diaspore (HAlO2)
functional: SevenNet-0 (machine-learned potential)
cell volume per atom: 8 Å3/atom
expt.: volume 7.37 Å³/atom (diffraction)

CaMnBi2 (space group P4/nmm), (100)-oriented surface, d_slab = 9.1 Å
functional: PBE
remark: not the ground state
mean distance to the closest neighbouring atom: 2.900 Å
separation of the film's two opposite outermost atomic planes: 7.250 Å
shortest interatomic distance: 2.670 Å

HfS2, nanosheet
functional: r2SCAN
computed band gap: 1.4 eV

PdNiSi2 (space group Pmc2_1)
functional: PBE
cell volume per atom: 14 Å3/atom

α-Al2O3 (space group R-3c)
functional: PBE
unit-cell parameter a: 4.808 Å
c: 13.12 Å
expt.: a = 4.759 Å (α (corundum))

Ta2NbC3 (space group P-3m1), (10-10) surface, 5.4 Å film
functional: LDA
workfunction: 4.3 eV

Ni (space group Fm-3m), (001)-oriented surface, d_slab = 15.8 Å
functional: PBEsol
remark: doubtful: it includes the strain energy of another functional's geometry
surface energy σ: 2.6 J m-2
expt.: Ni (Fm-3m): mean surface energy 1.82 J/m²

SnSi2Ge3 (space group I-4m2), (100)-oriented surface, H-terminated 6.1 Å slab
functional: r2SCAN
EA: 3.3 eV

C49 TiSi2 (space group Cmcm), (001) surface, 5.3 Å film
functional: PBE
near-Fermi-level density of states (DOS, window half-width ≈ 0.2 eV): 0.498 states/eV per atom

La3Rh3SnSb2 (space group Amm2)
functional: r2SCAN
near-Fermi-level density of states (DOS, window half-width ≈ 0.4 eV): 0.319 states/eV per atom

In8Te3Se3S2 (space group P3m1)
functional: r2SCAN
remark: doubtful: it includes the strain energy of another functional's geometry
formation energy from the elements: -0.6 eV/atom

Si2CSn (space group Pmn21)
functional: PBE+D3(BJ)
formation energy from the elements: 0.3 eV/atom

Hf2VS3Te3 (space group Cm), sheet, 1 layer
functional: rev-vdW-DF2
remark: doubtful: the average over energy may be far from the value at the Fermi level itself, and can even change the other way
near-Fermi-level density of states (DOS, window half-width ≈ 0.2 eV): 0.713 states/eV per atom

Cd2PbHg3S3Se3 (space group P31m)
functional: LDA
ρ_calc: 6.948 g/cm^3
mean distance to the closest neighbouring atom: 2.554 Å
unit-cell parameter a: 7.446 Å
c: 6.803 Å
average bond length from Cd to its 4 closest atoms: 2.513 Å
average bond length from Pb to its 4 closest atoms: 2.832 Å

Ga2Cu, (110) thin film, thickness ~10 Å, Pt replacing the outermost Ga atoms
functional: PW91
workfunction: 5.0 eV

CrCdSTe (space group P3m1), (11-20)-oriented surface, d_slab = 7.6 Å
functional: PBEsol
surface energy σ: 0.4 J m-2

alpha-CsCl (space group Pm-3m), (110)-oriented surface, d_slab = 11.2 Å
functional: HSE06
EA: 0.9 eV

BCT-ZnO, (100)-oriented surface, d_slab = 8.3 Å
functional: HSE06@PBE
EA: 4.3 eV
expt.: ZnO (P63mc): electron affinity 4.35 eV (approximate)

ZrSi5N8 (space group I-4), neutral native N interstitial, calculated in a cell of 28 atoms
functional: PBE
greatest distance moved by any host atom: 0.862 Å

Sr2BiNbO6 (space group I4/m)
functional: PBEsol
m_h* (harmonic average over directions): 0.424 m0
frequency of the highest optical mode at Γ in the computed cell: 752.7 cm^-1

diamond cubic Si, (111)-oriented surface, H-terminated 9.4 Å slab
functional: PBEsol
computed band gap: 1.0 eV
expt.: bulk Si (diamond structure, Fd-3m): band gap 1.1 eV (0 K)

CaSi2, (11-20) thin film, thickness ~8 Å, Y replacing the outermost Ca atoms
functional: PBE
mean distance to the closest neighbouring atom: 2.609 Å
vertical distance between the top and bottom atoms: 6.292 Å
distance from a substituted site to the nearest host atom in the film: 3.022 Å

Sc3InN4 (space group C2/m), (010)-oriented surface, d_slab = 4.9 Å
functional: PBE
surface energy σ: 2.5 J m-2

NiAg3 (space group Pm-3m), (111) surface, 9.0 Å film
functional: WC
remark: doubtful: it includes the strain energy of another functional's geometry
surface energy σ: 1.2 J m-2

BiSbTe3 (space group R3m), sheet, 1 layer
functional: optB86b-vdW
remark: doubtful: it includes the strain energy of another functional's geometry
formation energy from the elements: -0.1 eV/atom

Ba2SnPbO6 (space group I4/m)
functional: PBEsol
computed band gap: 0.4 eV

Al6SbP2As3 (space group Cm)
functional: r2SCAN
remark: doubtful: it includes the strain energy of another functional's geometry
formation energy referenced to the R3m phases of Al2PAs and Al2SbAs: 2.243 meV atom⁻¹

Mo2GaC MAX phase
functional: PBE
near-Fermi-level density of states (DOS, window half-width ≈ 0.4 eV): 0.595 states/eV per atom

LaB5C (space group P4mm), (110)-oriented surface, d_slab = 11.8 Å
functional: r2SCAN+SOC
computed band gap: 0.0 eV

Zn4S3Se (space group Cm), (010)-oriented surface, d_slab = 3.8 Å
functional: PET-OMAD-S (machine-learned potential)
surface energy σ: 0.4 J m-2

Ti3Nb2N5 (space group I4/mmm)
functional: PBEsol
near-Fermi-level density of states (DOS, window half-width ≈ 0.2 eV): 0.388 states/eV per atom

RuCoSi2 (space group P2_1)
functional: PBEsol
near-Fermi-level density of states (DOS, window half-width ≈ 0.2 eV): 0.595 states/eV per atom
spin polarization around the Fermi energy: -12.59 %
maximum local spin moment: 0.559 μ_B